Calculated properties

* ordered GeS₀.₅Se₀.₅, aluminum substituting for germanium (AlGe) (next to 2 S and 1 Se) in a sheet, 25% Al doping: HSE03 (remark: doubtful: the step to a band edge, which was taken from another method's bands, may not hold here) workfunction 3.72 eV
* B2 RuAl (110) (No. 221), 8.5 Å thick film: DFT (PBE) workfunction 4.68 eV
* Ga₂CO (112̄0) (No. 156), 5.0 Å thick film: BLYP workfunction 4.62 eV
* Mn (111) (No. 225), 10.1 Å thick film: DFT (PBE) (remark: doubtful) workfunction 5.12 eV [lab value: Mn (bcc): work function 4.1 eV]
* Ta₂W (110) (No. 123), 9.2 Å thick film: r2SCAN+rVV10 workfunction 4.92 eV
* Cu₃Al₂, (001) film, ~10 Å thick ({103} of the parent tetragonal lattice), outermost Al replaced by In: DFT (PBE) workfunction 3.97 eV
* MgPtO₂ (112̄0) (No. 166), 8.9 Å thick film: WC workfunction 4.32 eV
* TiNiS2 (Imm2), (010) surface, 16.9 Å film: DFT (PBEsol) workfunction 4.92 eV
* Ta, (110) film, thickness ≈ 14 Å, Au substituted for the outermost Ta: rSCAN workfunction 4.34 eV
* ordered NiGe₀.₅Si₀.₅ (010) (No. 11), 8.4 Å thick film: DFT (PBEsol) workfunction 4.74 eV
* Co, (110) film, thickness ≈ 9 Å, Pd substituted for the outermost Co: DFT (PBEsol) workfunction 4.78 eV
* GaTe, neutral antisite tellurium on the gallium sublattice (TeGa) in a sheet, supercell size: 36 atoms: DFT (PBE) workfunction 4.48 eV
* Fe2PtNi (Pmmm), (110) surface, 6.4 Å film: DFT (PBEsol) workfunction 5.11 eV
* MnFe₆ (001) (No. 12), 11.3 Å thick film: r2SCAN meta-GGA (remark: doubtful) workfunction 4.22 eV
* TaS₂ (No. 166), sheet, 2 ML: r2SCAN+D3(BJ) workfunction 5.11 eV [lab value: TaS2 (P63/mmc): work function 5.6 eV]
* TiMoCoAu (110) (No. 99), 4.5 Å thick film: DFT (PBE) workfunction 4.41 eV